DFT results

Crystal	Space group	Case	measured	Functional	Result
InGa2Sb3As6	P3m1, #156	-	-	r²SCAN	ρ 4.984 g cm⁻³; mean NN distance 2.586 angstrom; cell length a 4.025 angstrom; c-axis lattice parameter 25.38 angstrom; average Sb-site bond length (4 nearest neighbors) 2.942 angstrom
V5Ta3	P4/mmm, #123	-	-	r²SCAN	ρ 10.93 g cm⁻³; mean NN distance 2.652 angstrom; cell length a 3.107 angstrom; c-axis lattice parameter 12.55 angstrom; average Ta-site bond length (8 nearest neighbors) 2.743 angstrom
Zn7S5SeTe	R3m, #160	-	-	r²SCAN	ρ 5.561 g cm⁻³; mean NN distance 2.540 angstrom; cell length a 3.651 angstrom; c-axis lattice parameter 63.99 angstrom; average Zn-site bond length (6 nearest neighbors) 2.606 angstrom
MoCoB2	Pnma, #62	-	-	r²SCAN	ρ 8.047 g cm⁻³; mean NN distance 1.969 angstrom; cell length a 5.225 angstrom; b-axis lattice constant 3.141 angstrom; c-axis lattice parameter 8.877 angstrom; average Co-site bond length (5 nearest neighbors) 2.033 angstrom
HfTaAl	P63/mmc, #194	-	-	r²SCAN	ρ 11.77 g cm⁻³; mean NN distance 2.759 angstrom; cell length a 4.747 angstrom; c-axis lattice parameter 5.589 angstrom; average Hf-site bond length (11 nearest neighbors) 2.934 angstrom
Pt2RhCoAl4	Cmmm, #65	-	-	r²SCAN	ρ 10.24 g cm⁻³; mean NN distance 2.580 angstrom; cell length a 6.693 angstrom; b-axis lattice constant 8.014 angstrom; c-axis lattice parameter 3.991 angstrom; average Rh-site bond length (12 nearest neighbors) 2.697 angstrom
AlMoN2	Pmma, #51	-	-	r²SCAN	ρ 6.644 g cm⁻³; mean NN distance 2.061 angstrom; cell length a 5.045 angstrom; b-axis lattice constant 2.797 angstrom; c-axis lattice parameter 5.347 angstrom; average Al-site bond length (6 nearest neighbors) 2.035 angstrom
CoNi2Cu3Sn6	P3m1	-	-	r²SCAN	ρ 8.431 g cm⁻³; mean NN distance 2.566 angstrom; cell length a 4.008 angstrom; c-axis lattice parameter 15.28 angstrom; average Ni-site bond length (8 nearest neighbors) 2.588 angstrom
RbCNS	Pbcm	-	a = 6.837, b = 6.886, c = 8.01 Å (X-ray diffraction, on the paper's own axes)	GGA-PBEsol	ρ 2.618 g cm⁻³; mean NN distance 1.769 angstrom; cell length a 6.799 angstrom; b-axis lattice constant 6.769 angstrom; c-axis lattice parameter 7.915 angstrom; average Rb-site bond length (4 nearest neighbors) 3.088 angstrom
Ni2AuIn	Pm-3m, #221	-	-	r²SCAN	ρ 12.35 g cm⁻³; mean NN distance 2.656 angstrom; cell length a 6.135 angstrom
Mn3Fe3PdNi	Cmcm, #63	-	-	GGA-PBEsol	ρ 8.701 g cm⁻³; mean NN distance 2.458 angstrom; cell length a 8.058 angstrom; b-axis lattice constant 8.102 angstrom; c-axis lattice parameter 5.817 angstrom
CsGeBiI6	P-31m	-	-	HSE	ρ 4.335 g cm⁻³; mean NN distance 3.136 angstrom; cell length a 8.037 angstrom; c-axis lattice parameter 16.11 angstrom
Co2Si	P63/mmc, #194	-	Co2Si (α (orthorhombic), Pnma): density = 7.42 g/cm³	r²SCAN	ρ 7.809 g cm⁻³; mean NN distance 2.288 angstrom; cell length a 3.852 angstrom; c-axis lattice parameter 4.831 angstrom; average Si-site bond length (11 nearest neighbors) 2.426 angstrom
YIrAl6	P4/mmm, #123	-	-	GGA-PBEsol	ρ 4.954 g cm⁻³; mean NN distance 2.582 angstrom; cell length a 4.165 angstrom; c-axis lattice parameter 8.560 angstrom; average Y-site bond length (16 nearest neighbors) 3.373 angstrom
PtAgCu2Al6	P3m1, #156	-	-	r²SCAN	ρ 6.248 g cm⁻³; mean NN distance 2.480 angstrom; cell length a 4.219 angstrom; c-axis lattice parameter 10.21 angstrom; average Pt-site bond length (11 nearest neighbors) 2.693 angstrom
Pt2NiCo3	C2/m, #12	-	-	r²SCAN	ρ 13.82 g cm⁻³; mean NN distance 2.514 angstrom; cell length a 8.626 angstrom; b-axis lattice constant 2.672 angstrom; c-axis lattice parameter 7.149 angstrom; conventional unit-cell parameter β 114.1 degrees
Ta3Os	Pm-3n, #223	[110] axis strained uniaxially by -0.75%	-	r²SCAN	ρ 17.94 g cm⁻³; mean NN distance 2.641 angstrom; smallest first-neighbour distance of tantalum 2.567 angstrom; maximum distance from Ta to its first-shell neighbors 3.159 angstrom; average transverse strain 0.249 %
Al4NAs2Sb	R3m, #160	-	-	r²SCAN	ρ 3.889 g cm⁻³; mean NN distance 2.278 angstrom; cell length a 3.881 angstrom; c-axis lattice parameter 38.65 angstrom; average distance from the Al site to the atoms in its nearest-neighbour shell 2.395 angstrom
SrCa2Al4O9	R32, #155	-	-	r²SCAN	ρ 4.117 g cm⁻³; mean NN distance 1.975 angstrom; cell length a 5.232 angstrom; c-axis lattice parameter 21.42 angstrom; average Al-site bond length (6 nearest neighbors) 1.927 angstrom
In2Se	P63/mmc, #194	at a pressure of 4 GPa	In2Se (phase not stated) at ambient pressure: density = 6.17 g/cm³	r²SCAN	ρ 6.764 g cm⁻³; mean NN distance 2.899 angstrom; closest interatomic contact involving indium 2.899 angstrom
KLaTi2O6	Amm2, #38	input geometry with Cm symmetry	-	GGA-PBEsol	ρ 5.207 g cm⁻³; mean NN distance 2.085 angstrom; cell length a 7.805 angstrom; b-axis lattice constant 5.496 angstrom; c-axis lattice parameter 5.496 angstrom; closest interatomic contact involving titanium 1.903 angstrom
Ni2CuAl5	P2, #3	-	-	r²SCAN	ρ 4.989 g cm⁻³; mean NN distance 2.517 angstrom; cell length a 4.552 angstrom; b-axis lattice constant 5.201 angstrom; c-axis lattice parameter 4.628 angstrom; conventional unit-cell parameter β 106.4 degrees
BaAu2SnSeO3	P1	-	-	GGA-PBEsol	ρ 7.748 g cm⁻³; mean NN distance 2.135 angstrom; cell length a 4.453 angstrom; b-axis lattice constant 6.111 angstrom; c-axis lattice parameter 6.815 angstrom; average O-site bond length (2 nearest neighbors) 2.019 angstrom
AgCd2SbSe4	Cm, #8	-	-	HSE	ρ 5.544 g cm⁻³; mean NN distance 2.633 angstrom; cell length a 15.53 angstrom; b-axis lattice constant 4.355 angstrom; c-axis lattice parameter 7.214 angstrom; conventional unit-cell parameter β 108.9 degrees
Al2NP	Cm, #8	-	-	r²SCAN	ρ 2.790 g cm⁻³; mean NN distance 2.015 angstrom; cell length a 18.02 angstrom; b-axis lattice constant 3.462 angstrom; c-axis lattice parameter 5.663 angstrom; conventional unit-cell parameter β 90.29 degrees
ZnHg4S5	P3m1	-	-	r²SCAN	ρ 6.882 g cm⁻³; mean NN distance 2.499 angstrom; cell length a 4.106 angstrom; c-axis lattice parameter 33.98 angstrom; average Zn-site bond length (4 nearest neighbors) 2.427 angstrom
Au8Bi2Sb	C2/m, #12	-	-	r²SCAN	ρ 14.99 g cm⁻³; mean NN distance 2.825 angstrom; b-axis lattice constant 13.55 angstrom; c-axis lattice parameter 5.832 angstrom; conventional unit-cell parameter β 130.4 degrees; average Bi-site bond length (10 nearest neighbors) 3.088 angstrom
LaScPd2InGa	P21/m, #11	-	-	r²SCAN	ρ 7.540 g cm⁻³; mean NN distance 2.739 angstrom; cell length a 7.070 angstrom; b-axis lattice constant 4.508 angstrom; c-axis lattice parameter 8.045 angstrom; conventional unit-cell parameter β 93.33 degrees
Ga3PAs2	I-4m2, #119	-	-	r²SCAN	ρ 4.934 g cm⁻³; mean NN distance 2.413 angstrom; cell length a 3.958 angstrom; c-axis lattice parameter 16.76 angstrom; average Ga-site bond length (4 nearest neighbors) 2.422 angstrom
Pb2CdSnS4	Imm2	-	-	r²SCAN	ρ 6.490 g cm⁻³; mean NN distance 2.774 angstrom; cell length a 5.849 angstrom; b-axis lattice constant 5.850 angstrom; c-axis lattice parameter 23.14 angstrom
GaAl5P4N2	Cm	-	-	r²SCAN	ρ 2.966 g cm⁻³; mean NN distance 2.094 angstrom; cell length a 13.40 angstrom; b-axis lattice constant 3.617 angstrom; c-axis lattice parameter 8.564 angstrom; conventional unit-cell parameter β 105.9 degrees
CaNi5AlGa	Cmcm, #63	-	-	r²SCAN	ρ 6.882 g cm⁻³; mean NN distance 2.493 angstrom; cell length a 5.474 angstrom; b-axis lattice constant 13.40 angstrom; c-axis lattice parameter 5.663 angstrom; average distance from the Ni site to the atoms in its nearest-neighbour shell 2.694 angstrom